Computed values

FeI2 (space group P-3m1), sheet, 1 layer by GGA-PBEsol => magnetic moment per atom 1.33 μB/atom
rhombohedral C2NbSi (space group R3m), (11-20) slab, 6.4 Å film by GGA-PBE => electron affinity (EA) 4.04 eV
ilmenite-type MgSnO3 (space group R-3), Al substituting for Sn, 25% Al by r²SCAN => net spin magnetisation per cell 1 μB, largest atomic spin magnetic moment 0.172 μB
alpha-SnO (space group P4/nmm) by PBE+D3(BJ) => mean atomic volume 17.5 Å3/atom; vs observed: volume 17.48 Å³/atom (diffraction)